Calculated properties

In experiments on bulk GeO2 (rutile, P42/mnm), the band gap is 4.6 eV. HSE06@PBE predicts that the (100) face of cristobalite-type GeO2 (P4_12_12) (t_film = 9.9 Å) has a computed band gap of 5.11 eV.
PBE predicts that the (001) face of SnBi (Cmce) (t_film = 6.5 Å) has a computed band gap of 0.00 eV.
LDA gives the (010) face of Ta2VCN2 (Amm2) (t_film = 4.5 Å) a computed band gap of 0.00 eV.
Experiment gives Mg0.25Zn0.75O (alloy, wurtzite, P63mc) a band gap of 3.8 eV (film, 300 K, optical absorption). GW (G0W0 from PBE) gives MgZn3O4 (Pm-3m) a computed band gap of 2.84 eV.
PBEsol gives the (11-20) face of AgCuClBr (P3m1) (t_film = 6.0 Å) a computed band gap of 1.52 eV.
In experiments on PtSe2 (1T trilayer, P-3m1), the band gap is 0.0 eV (few layers, film, 3 layers, 20 K, scanning tunneling spectroscopy). LDA (VWN) predicts that a sheet of 1T-PtSe2 (1 ML) has a computed band gap of 1.28 eV.
RPBE predicts that Pb2TiSnO6 (I4mm) has a computed band gap of 2.10 eV.
Measurements on bulk BN (phase not stated) find a band gap of 6.4 eV (300 K, indirect). LDA predicts that the (11-20) face of w-BN (t_film = 10.2 Å) has a computed band gap of 3.90 eV.